DFT results

Calculations on a (11-20)-oriented AlIn4P4Sb surface (space group Cm) (slab thickness = 6.3 Å) with r2SCAN yield a mean distance to the nearest neighbour of 2.509 Å, a distance between the film's outermost nuclei of 5.301 Å and a shortest distance between two atoms of 2.316 Å.

Calculations on a neutral N vacancy (V_N) in half-Heusler MgLiN (48 atoms/cell) with PBEsol+D3(BJ) (remark: doubtful: the moment doesn't fit the electron count, so bands are partly filled on this k-mesh) yield a calculated widest gap near the Fermi level of 1.649 eV and a calculated gap between filled and empty levels of 0.000 eV. When undoped MgLiN (alloy, Fm-3m) is measured, the band gap is 3.2 eV (photoacoustic spectroscopy).

With r2SCAN, we obtain for Pb4SnSe4Te (space group Cm) (remark: doubtful) a hole mass (harmonic mean over directions) of 0.117 m_e.

With LAK, we obtain for a (110)-oriented GaAsO4 surface (space group C2221) (slab thickness = 5.0 Å) an electron affinity of 4.41 eV.

With MACE-MPA-0 (machine-learned potential), we obtain for MoTi3ZrC4 (space group Cm) a volume of 11.9 Å³ per atom.

With r2SCAN, we obtain for Gd on the Ti site (Gd_Ti) in cubic TiSrO3 (space group Pm-3m) (Gd doping level: 7.14%) a calculated gap between filled and empty levels of 0.000 eV.

Calculations on Hg on the Cu site (Hg_Cu) in Bi3Hf2Cu (space group P-4m2) (substituted fraction x = 1/4) with PBEsol yield a substitution energy of -0.30 eV.

With HSE06, we obtain for a (110)-oriented AlZnCoRh surface (space group F-43m) (slab thickness = 6.2 Å) a work function of 4.68 eV.

With HSE12, we obtain for the (010) surface of Mg2NiGa3 (space group Cmcm) (8.5 Å film) (remark: doubtful: it includes the strain energy of another functional's geometry) a surface energy of 1.14 J/m².

Calculations on Cd on the Mg site (Cd_Mg) in Mg2C (space group Fm-3m) (substituted fraction x = 1/32) with LDA (remark: doubtful: it includes the strain energy of another functional's geometry) yield a substitution energy of 1.20 eV.

With r2SCAN, we obtain for NiRu4Y5 (space group P4/mmm) a lattice constant a of 3.397 Å, a lattice constant c of 16.85 Å, a density of 7.750 g/cm³, a mean distance to the nearest neighbour of 2.920 Å and a shortest distance between two atoms of 2.893 Å.

With PBEsol, we obtain for Nb on the Cd site (Nb_Cd) in chalcopyrite CdGeAs2 (substituted fraction x = 1/10) a net spin moment of the cell of 1.074 μB and a largest spin moment on one atom of 0.517 μB.